Calculated properties

According to PET-MAD-S 1.6 (machine-learned potential), rock-salt zinc(II) sulfide (No. 225) has an energy relative to the zinc blende structure of 312.0 meV/atom.
At the DFT (r2SCAN) level, gamma-molybdenum monocarbide (No. 187) shows a resistivity times mean free path, ρλ (in the basal plane) of 15.83 10⁻¹⁶ Ω m² and a resistivity times mean free path, ρλ (along c) of 20.27 10⁻¹⁶ Ω m².
At the DFT (PBEsol) level, antifluorite dilithium telluride (No. 225) shows a volume of 22.3 Å³ per atom. In the lab, Li2Te (Fm-3m) shows a volume of 22.93 Å³/atom (diffraction).
At the optB88-vdW level, PtCu2 (No. 164) shows a volume of 13.4 Å³ per atom.
At the DFT (r2SCAN) level, iridium (-1.5% biaxial strain in the (001) plane) shows a resistivity from phonons at 300 K (in the basal plane) of 4.378 μΩ cm, a resistivity from phonons at 300 K (along c) of 4.213 μΩ cm, an electron-phonon coupling constant λ of 0.411 and an electrons' mean free path at 300 K of 9.157 nm. Experimentally, unstrained Ir (Fm-3m) has a resistivity of 5.3 μΩ cm (298 K, near room temperature) and an electron–phonon coupling constant of 0.34 (by McMillan's formula, inverted McMillan formula from Tc and the Debye temperature). Experimentally, unstrained Ir (ccp, Fm-3m) has a resistivity of 4.71 μΩ cm (273 K).
According to PBE+D3(BJ), zinc-blende boron monophosphide (No. 216) has a mean electron effective mass of 0.31 electron masses. In the lab, it shows an electron mass of 0.67 m_e (zincblende, 300 K).
At the DFT (r2SCAN) level, CaSn2Ge2 (No. 164) shows a formation energy of -0.19 eV per atom.
At the DFT (PBEsol) level, elemental silver shows a bulk modulus of 119 GPa. In the lab, it shows a bulk modulus of 100 GPa (approximate value).
According to DFT (PBEsol), β-elemental tin (-2.4% biaxial strain in the (001) plane, other dimensions held) (remark: without LO-TO splitting) has a highest zone-center phonon frequency of 152 cm⁻¹. As measured, Sn (β-Sn, I41/amd) has a highest zone-centre phonon of 126.6 cm⁻¹ (Γ5 mode, zero-pressure value of fit to pressure data, Raman spectroscopy).
According to DFT (PBEsol), PdBe (No. 221) (on the lattice of PdCu) has a density of states within about 0.2 eV of the Fermi level of 0.469 states/eV per atom and a mean Fermi velocity of 6.022 10⁵ m/s.
According to DFT (PBEsol), CuPt-ordered InP0.5As0.5 (No. 160) has a formation energy of -0.19 eV per atom.
At the DFT (r2SCAN) level, Ti4CN3 (No. 123) shows an elastic constant C33 of 601.1 GPa, an elastic constant C44 of 194.9 GPa, a Poisson's ratio (Hill average) of 0.209, a longitudinal speed of sound in a polycrystal of 10.34 km/s, a transverse speed of sound in a polycrystal of 6.275 km/s and an elastic Debye temperature of 970.3 K.
According to MACE-MPA-0 (machine-learned potential), hcp zinc metal (at 20 GPa) has a volume of 12.3 Å³ per atom. In experiments on Zn (P63/mmc) at ambient pressure, the volume is 15.21 Å³/atom (diffraction).
At the GW (G0W0@PBE) level, ordered AlAs0.5Sb0.5 (No. 115) (+1.2% uniaxial strain along [001]) shows a calculated smallest direct gap of 1.310 eV.
At the DFT (PBEsol) level, Ru2RhPt (No. 139) shows a density of states within about 0.2 eV of the Fermi level of 1.201 states/eV per atom, a mean Fermi velocity of 4.952 10⁵ m/s, a shear modulus (Hill average) of 193.2 GPa, a Young's modulus (Hill average) of 482.7 GPa, an elastic constant C11 of 523.7 GPa and an elastic constant C12 of 218.6 GPa.
According to DFT (r2SCAN), L11 PtCu (No. 166) (at 15 GPa) has a calculated band gap of 0.00 eV.